Computed values

Li2SnSeS2 [Cmc21]
functional: the study of doping limits (r²SCAN, against HSE06's band edges)
p-type doping limit relative to the valence band maximum: 0.91 eV

Nb5Pd4P4(100) slab [I4/m]
functional: r2SCAN
surface energy σ: 1.73 J m-2

HfOsSi [P-62m]
functional: r2SCAN
density: 14.08 g/cm3
signed distance to the hull of all other phases (positive above): 18 meV atom⁻¹
energy of cohesion: 7.27 eV atom⁻¹
density of states at the Fermi level: 0.40 per eV per atom

Ru2B3 [P63/mmc]
functional: LDA
atomic volume: 9.1 A^3/atom
observed: volume 9.36 Å³/atom (diffraction)

MgGeO3 [R3c]
functional: G₀W₀@r²SCAN
calculated difference between the direct and fundamental G0W0 band gaps without excitonic effects: 0.07 eV

LiAcBi [P-6m2]
functional: r²SCAN+rVV10
E_form: -0.92 eV atom⁻¹

PdGa6(350) slab [Cmcm]
functional: r2SCAN
surface energy σ: 0.63 J m-2

NaCa2GeO4F [Pnma]
functional: HSE06
atomic volume: 13.9 A^3/atom

Cr3GaN [P-4m2]
functional: r2SCAN
atomic volume: 12.5 A^3/atom

Ba8Ge7O21(SO3) [P1]
functional: HSE06
calculated band gap including spin-orbit coupling: 4.70 eV
density: 4.86 g/cm3
signed distance to the hull of all other phases (positive above): 78 meV atom⁻¹

AsTe2 [C2/m]
functional: r²SCAN+D4
exfoliation energy per unit area: 16.0 meV Å⁻²

CoSi15(CN2)8N16 [P1]
functional: r2SCAN
E_form: -0.67 eV atom⁻¹